## ordered Pt$_5$CdAs$_{0.5}$P$_{0.5}$ (I4/mmm)
GGA-PBEsol results
remark: doubtful: it includes the strain energy of another functional's geometry
formation energy: -0.22 eV per atom

## GeTe, $\mathrm{Sb_{Ge}}$ in a sheet, Sb doping level: 25%
GGA-PBEsol results
remark: doubtful
net spin moment of the cell: 0.276 μB
largest spin moment on one atom: 0.064 μB

## EuGe2-type CaSi$_2$ (P$\bar{3}$m1), (11$\bar{2}$0) surface plane, 3.9 Å thin film
PBE+D4 results
density of states within about 0.2 eV of the Fermi level: 0.345 states/eV per atom

## TlInS2-II (R-3m), (11-20) surface, 5.8 Å film
HSE results
computed smallest direct gap: 1.665 eV
experiment: bulk TlInS2 (layered, C2/c): smallest direct gap = 2.58 eV (10 K, absorption and reflection spectroscopy)

## Cu$_4$Zn (I4/m), (110) surface plane, 12.3 Å thin film
GGA-PBE results
work function: 4.28 eV

## LiSi$_2$N$_3$ (Cmc2$_1$)
GGA-PBEsol results
volume: 9.7 Å³ per atom

## Mn$_2$AlAs (P2$_1$), (100) surface plane, 14.1 Å thin film
LDA results
magnetic moment: 0.99 μB per atom

## η-AuSn$_4$ (Ccce), (001) surface plane, 6.6 Å thin film
GGA-PBE results
remark: doubtful
density of states within about 0.2 eV of the Fermi level: 0.425 states/eV per atom